First-principles data

PtSn [Pnma] was studied in rMS-RPBEl, where its DOS within ~0.4 eV of E_F equals 0.258 states/eV per atom. ordered Mg0.25Hg0.25Zn0.5Se [I-42m] was studied in PBEsol (remark: doubtful), where its static k value equals 12. Within MVS, TlInS [Cmcm] (-2.4% (001) biaxial strain) is found to have a DOS within ~0.2 eV of E_F of 0.141 states/eV per atom. Within PBEsol, lithium zinc arsenide [P63/mmc] is found to have a lowest zone-center optical phonon frequency (negative if imaginary) of -103.3 cm⁻¹. Within r2SCAN, In2Al2As3Bi [Pmm2] (remark: without LO-TO splitting) is found to have a highest Γ-point phonon frequency of 344 cm⁻¹. Within LDA, Mg5Au [P4/mmm] is found to have a lowest zone-center optical phonon frequency (negative if imaginary) of 76.72 cm⁻¹. Within PBEsol, La4IrIn3 [Pmm2] (remark: without LO-TO splitting) is found to have a highest Γ-point phonon frequency of 161 cm⁻¹. MgYSiGe2 [P3m1] was studied in HSE06, where its lowest zone-center optical phonon frequency (negative if imaginary) equals 100.8 cm⁻¹. Y4Te3S4 [C2/m] was studied in r2SCAN, where its average ε_∞ equals 7.439 and its long-wavelength index of refraction (isotropic average) equals 2.728. Within MACE-MPA-0 (machine-learned potential), YHfIr2Al [I-4m2] (keeping the YTiIr2Al lattice) (remark: without LO-TO splitting) is found to have a highest Γ-point phonon frequency of 348 cm⁻¹. Within LDA, AgZn3InSe5 [P1] is found to have a calculated min. direct gap of 0.478 eV. Within PBEsol, aluminum arsenate [Cmmm] is found to have a polycrystalline transverse sound velocity of 5.386 km s⁻¹ and a θ_D from elastic constants of 853.5 K. Within MS1, Cs2TaBiO6 [Fm-3m] is found to have an E_form of -1.7 eV atom⁻¹. Within r2SCAN+D3(BJ)-ATM, Cs2AgAuCd2Se4 [C2/m] is found to have an average ε_∞ of 5.030 and a long-wavelength index of refraction (isotropic average) of 2.243. Sn3S4Se2 [C2/m] (-4.5% uniaxial strain along [010]) was studied in HSE06+D3(BJ), where its average volume per atom equals 22 Å³/atom. Within optB88-vdW, ReFeB2 [Amm2] is found to have a calculated energy band gap of 0.0 eV. β-mercury sulfide [F-43m] (ε_[001] = +0.5%, uniaxial) was studied in HSEsol, where its average volume per atom equals 25 Å³/atom. In experiments on unstrained HgS (F-43m), the volume is 25.05 Å³/atom (diffraction). LiRhSSe [R3m] was studied in PBEsol, where its directionally averaged hole effective mass (harmonic mean) equals 1.426 m0. Within HSE06, Sn2Pb3Se2Te3 [R3m] is found to have an average volume per atom of 31 Å³/atom. Mg3CdO4 [Pmmm] (-0.75% uniaxial strain along [100]) was studied in DD-RSH-CAM, where its calculated energy band gap equals 5.1 eV. Within TPSSh, Rb2CaMgAs2 [P-4m2] (keeping the K2CaMgAs2 lattice) is found to have a calculated energy band gap of 2.1 eV. lithium azide [C2/m] was studied in WC (remark: doubtful: it includes the strain energy of another functional's geometry), where its E_form equals -0.2 eV atom⁻¹. Measurements on LiN3 (C2/m) find a formation enthalpy of 10.8 kJ/mol (298 K). TiPt5P [P4/mmm] (+0.75% shear strain between [110] and [001]) was studied in r2SCAN, where its DOS within ~0.2 eV of E_F equals 0.574 states/eV per atom, its E_strain equals 0.154 meV/atom and its τ equals 0.428 GPa. Within r2SCAN, Ca2PbTe3 [P-3m1] (remark: doubtful) is found to have an average electron effective mass of 0.27 m0.